{"formula": "WSeTe", "sg": "Cm, No. 8", "case": "(001) biaxial strain, ε = -1.6%", "xc": "rVV10", "volume [Å³/atom]": 23.4}
{"formula": "Co₃PdSi₄", "sg": "R3, No. 146", "xc": "SevenNet-l3i5 (machine-learned potential)", "volume [Å³/atom]": 11.7}
{"formula": "ordered Zr₀.₂Ti₀.₈N", "sg": "C2/m, No. 12", "case": "uniaxial strain ε = -1% along [010]", "xc": "DFT-PBEsol", "volume [Å³/atom]": 9.8}
{"formula": "fluorite-type AuGa₂", "xc": "DFT-PBEsol", "volume [Å³/atom]": 18.8, "experimental value": "volume = 18.57 Å³/atom (diffraction)"}